With LDA, we obtain for CrSi2 (P6422) a theoretical E_gap of 0.31 eV. Measurements on it find a band gap of 0.35 eV.